Computed values

With PBE, we obtain for Al₄PN₃ (P4̄3m) a volume of 12.9 Å³/atom.
Calculations on ordered Ca₀.₅Sr₀.₅TiO₃ (Pmm2) ((001) in-plane biaxial strain of -0.5%) with r²SCAN yield an energy relative to the unstrained cell of 0.581 meV/atom and a mean in-plane stress, positive in tension of -1.565 GPa.
Calculations on ordered In₀.₅Ga₀.₅S₀.₅Se₀.₅ (P3m1) ((0001) in-plane biaxial strain of +1.5%) with GLLB-SC yield a mean electron mass of 0.14 m_e.
In experiments on GaAs (P63mc), the highest zone-centre phonon is 267 cm⁻¹ (nanostructure, Raman scattering at room temperature). Calculations on wurtzite GaAs ((0001) in-plane biaxial strain of +2.4%) with PET-OMat-S+D3(BJ) (machine-learned potential) (remark: without LO-TO splitting) yield a top optical phonon of 252 cm-1.
With PBE, we obtain for ordered Hf₀.₂₅Ti₀.₇₅O₂ (Pm) ((001) in-plane biaxial strain of +1%) a mean electron mass of 1.42 m_e.
With LDA, we obtain for CrMnTe₂ (chromium manganese telluride) (Pnnm) ((001) in-plane biaxial strain of +1.5%) a calculated band gap of 0.00 eV.
Calculations on ordered SnS₁.₅Se₀.₅ (Pmc2₁) with HSE06@PBE yield a calculated smallest direct gap of 1.535 eV.
When unstrained K2PdC2 (P-3m1) is measured, the smallest direct gap is 2.55 eV (powder, diffuse reflectance). Calculations on K₂PdC₂ (potassium palladium carbide) (P3̄m1) (+1.2% uniaxial deformation along [0001]) with HSE06 yield a calculated smallest direct gap of 2.358 eV.
Calculations on a 2D sheet of HfNBr with WC yield a calculated band gap of 2.03 eV.
With revTPSS, we obtain for MgGeSi₂N₄ (I4̄) (remark: doubtful) a density of states within about 0.2 eV of the Fermi level of 0.054 states/eV per atom.
Calculations on Al8As7Sb (Pm) (+1% biaxial strain in the (001) plane) with PET-OMat-S (machine-learned potential) yield a volume of 24.6 Å³/atom.
With MACE-MPA-0 (machine-learned potential), we obtain for intermetallic TlGaBi₂ (P4̄m2) (remark: doubtful; without LO-TO splitting) a top optical phonon of 59 cm-1.
When SnO2 (P42/mnm) is measured, the volume is 11.91 Å³/atom (diffraction). Calculations on SnO₂ (tin oxide) (P3₁21) with PBE yield a volume of 18.3 Å³/atom.
Calculations on gamma-Ge₃N₄ (Fd3̄m) (+2% uniaxial deformation along [110]) with HSE06 yield a calculated smallest direct gap of 2.899 eV.
With PET-OMat-S (machine-learned potential), we obtain for CsCl-type LiHg (Pm3̄m) (-0.75% uniaxial deformation along [110]) a lowest optical phonon at the zone centre (negative if imaginary) of 241.7 cm⁻¹.
With PBEsol, we obtain for MgHg2ZnSe4 (C2) (remark: doubtful: the gap is so narrow that the bands may be inverted) a hole mass (harmonic mean over directions) of 0.093 m_e.